{"compound": "FeClF2", "space_group": "C2221", "method": "r²SCAN+U", "cell volume per atom [Å³/atom]": 14.7}
{"compound": "tetragonal bilayer Ruddlesden–Popper La3Ni2O7", "method": "r2SCAN meta-GGA", "cell volume per atom [Å³/atom]": 12.4, "measured": "La3Ni2O7 (Cmcm): volume 12.56 Å³/atom (diffraction)"}